Computed values

1. (001) CrB-type calcium monosilicide surface, t_film = 7.7 Å: PBE+rVV10L E_vac − EF 3.52 eV
2. α-Ga2O3 in R-3c, (0001) surface, 6.7 Å film: HSE06@PBE theoretical band gap 4.85 eV [experiment: bulk Ga2O3 (α, corundum, R-3c): band gap = 5.1 eV]
3. (100) ordered Hf0.5Ti0.5N surface in #129, t_film = 7.8 Å: SCAN (remark: doubtful: it includes the strain energy of another functional's geometry) surface energy γ 2.84 J/m^2
4. matlockite-type bismuth chloride oxide: PBE+D3(BJ) theoretical band gap 2.66 eV [experiment: band gap = 3.36 eV (tetragonal matlockite, powder, UV-vis diffuse reflectance)]
5. GaS (gallium(II) sulfide), 2D sheet: HSE06@PBE conduction band minimum below the vacuum level 3.57 eV
6. TiSnS3Se in #156, V(Se)×, 24-atom supercell, referenced to the pure elements: PET-OMat-S (machine-learned potential) (remark: doubtful: it includes the strain energy of another functional's geometry) E_form 1.80 eV
7. Pd (palladium) in #225, (111) surface plane, t_film = 4.5 Å: LDA (VWN) theoretical band gap 0.00 eV [experiment: bulk Pd (Fm-3m): band gap = 0 eV (a metal, no gap)]
8. (010) Mg2ZnO3 surface in #71, t_film = 8.5 Å: DFT-PBE theoretical band gap 2.38 eV
9. (11-20) NiAs-type iron(II) selenide surface, t_film = 3.8 Å: DFT (LDA) E_vac − EF 5.45 eV [experiment: FeSe (P4/nmm): work function = 5.05 eV (on the (001) face, by laser photoemission, on a cleaved crystal)]
10. ordered In0.75Al0.25Sb0.75As0.25 in #47, Cd(In) (site 2 of 2), 16.7% Cd-doped: DFT-PBE DOS within ~0.4 eV of EF 0.514 states/eV per atom
11. FeSb2 (iron diantimonide) in #58, (010) surface plane, t_film = 16.3 Å: DFT-PBE E_vac − EF 4.71 eV
12. MgZnAl4O8 in F-43m: DFT-PBEsol ρ_calc 4.067 g/cm^3, average nearest-neighbor distance 1.923 angstrom, a-axis lattice constant 8.102 angstrom, mean Zn–neighbor distance (4 nearest neighbors) 1.951 angstrom, mean Mg–neighbor distance (4 nearest neighbors) 1.944 angstrom
13. fcc copper: SevenNet-0 (machine-learned potential) average volume per atom 11.8 Å³ per atom [experiment: volume = 11.49 Å³/atom (180 K, diffraction)]
14. Nb2W2CN3 in #6, V(N)× (site 1 of 3), cell size N_atoms = 24: DFT-r2SCAN mean outward NN displacement Δr around the defect -0.006 angstrom, maximum change in position of a host atom 0.115 angstrom
15. Rb2SnO2 in P212121: PET-OMat-S (machine-learned potential) average volume per atom 25.5 Å³ per atom [experiment: volume = 24.10 Å³/atom (diffraction)]
16. (010) Sn2Ge4Se3Te3 surface in #8, t_film = 18.8 Å: DFT-PBE conduction band minimum below the vacuum level 4.06 eV
17. In5NAs4 in #160: PET-MAD-S 1.6 (machine-learned potential) average volume per atom 25.6 Å³ per atom
18. 3C-silicon carbide, As(C), substituted fraction x = 1/27: PBE+D3(BJ) (remark: doubtful) total spin moment ms of the cell 0.333 μ_B, largest atomic spin magnetic moment 0.002 μ_B
19. GeSi2N4 in #6, Al(Si) (site 1 of 4), substituted fraction x = 1/12: DFT-r2SCAN (remark: doubtful: it includes the strain energy of another functional's geometry) substitution energy 1.24 eV
20. In3GaP4 in Cm, (010) surface, 8.1 Å film: DFT-r2SCAN theoretical minimum direct band gap 1.960 eV [experiment: In0.75Ga0.25P (P63mc): band gap = 1.6 eV (nanostructure, 10 K, photoluminescence assigned to band-to-band emission)]
21. ordered SnS0.5Se1.5 in #11, 2D sheet, 1-layer slab: PBE0@PBE theoretical minimum direct band gap 2.344 eV
22. (0001) Li2MnO2 surface in #164, t_film = 20.9 Å: DFT-PBEsol (remark: doubtful) conduction band minimum below the vacuum level 1.30 eV
23. (0001) 2H-silver surface, t_film = 4.8 Å: DFT-PBE average nearest-neighbor distance 2.939 angstrom, film thickness measured between the outermost atomic centers 2.414 angstrom, shortest nearest-neighbor distance 2.939 angstrom
24. (100) polar orthorhombic zirconium dioxide surface, t_film = 5.3 Å: DFT-PBE average nearest-neighbor distance 2.017 angstrom, film thickness measured between the outermost atomic centers 4.545 angstrom, shortest nearest-neighbor distance 2.012 angstrom
25. Ti2HfSnS8 in #21: DFT-PBE (remark: doubtful: the cell and its end members may not have kept one structure) ΔE_mix vs. I-4m2 TiSnS4 and I-4m2 TiHfS4 4.905 meV per atom
26. fcc titanium: DFT-r2SCAN a-axis lattice constant 4.116 angstrom [experiment: Ti (fcc, Fm-3m): a = 4.116 Å (film, nanostructure, nanocrystalline, ECR plasma sputtered on NaCl, X-ray and electron diffraction)]
27. (110) TiSnSe4 surface in #74, t_film = 5.3 Å: DFT-r2SCAN conduction band minimum below the vacuum level 5.18 eV
28. (11-20) InGa2As2Sb surface in #156, t_film = 8.5 Å: r2SCAN+D3(BJ) ionization energy 4.99 eV
29. Hf2ZrSnTi4O16 in C2: DFT-PBE theoretical band gap 2.81 eV
30. Co2As (dicobalt arsenide) in #62: DFT-PBEsol average volume per atom 11.4 Å³ per atom [experiment: Co2As (P-62m): volume = 12.40 Å³/atom (diffraction)]
31. GaBi (gallium bismuthide) in #129, (100) surface plane, t_film = 9.3 Å: DFT-PBEsol E_vac − EF 3.93 eV
32. (100) ordered Si0.5Ge0.5O2 surface in #65, t_film = 9.2 Å: SevenNet-0 (machine-learned potential) surface energy γ 1.14 J/m^2